Computed values

formula, symmetry, system, observed, theory, remark, result
HfTe2, -, sheet, -, PET-OMat-S+D3(BJ) (machine-learned potential), without LO-TO splitting, highest-frequency Γ mode without LO–TO splitting 178 cm⁻¹
orthorhombic O5Ta2, Pmmn, under biaxial strain of -2% in the (100) plane, -, CHGNet 0.3.0+D3(BJ) (machine-learned potential), -, strain-induced change in total energy 12.07 meV/atom; mean in-plane stress (negative in compression) -6.842 GPa
ordered Bi2S1.5Te1.5, -, "nanosheet, in-plane uniaxial ε = +3%, ⊥ shortest lattice translation, other dimensions kept constant", -, GGA-PBEsol, -, me* 0.11 m_0
orthorhombic ordered Hf0.25Ti0.75Si2, C222, -, -, PET-MAD-S 1.6 (machine-learned potential), -, heat of formation -0.50 eV/atom
trigonal Al2NP, P3m1, -, -, GGA-PBE, -, incompressibility 109 GPa
cubic O3RuSr, -, -, O3RuSr (Pnma): volume = 12.08 Å³/atom (diffraction), PET-OMat-S (machine-learned potential), -, mean atomic volume 12.5 Å^3/atom
monoclinic ordered Ge0.5Sn0.5O, P2_1/m, -, -, LDA, -, mean atomic volume 15.1 Å^3/atom
monoclinic As3SbSeTe5, Cm, -, -, GGA-PBE, -, density 5.877 g cm⁻³; mean NN distance 2.832 Å; a-axis lattice constant 20.66 Å; cell length b 4.110 Å; lattice parameter c 7.120 Å; conventional unit cell angle β 96.13 °
orthorhombic O9Pb3Ti2Zr, Pmm2, "+2% biaxial strain parallel to (001), zero out-of-plane strain", -, r²SCAN, -, strain-induced change in total energy 9.773 meV/atom; mean in-plane stress (negative in compression) 5.878 GPa
PbFCl-type ClFSr, -, "+3% [100] uniaxial strain, lateral dimensions fixed", -, GGA-PBEsol, -, directional harmonic mean hole mass ⟨1/mh*⟩⁻¹ 1.462 m_0; strain-induced change in total energy 4.213 meV/atom; uniaxial stress σ (positive in tension) 2.552 GPa
orthorhombic NaO8Ta3, Pmmn, -2.4% [010] uniaxial strain, -, HSE06@PBE, -, calculated VBM–CBM gap 5.04 eV
ThPt2Ge2, P4/nmm, -, -, r2SCAN+D3(BJ), -, heat of formation -1.00 eV/atom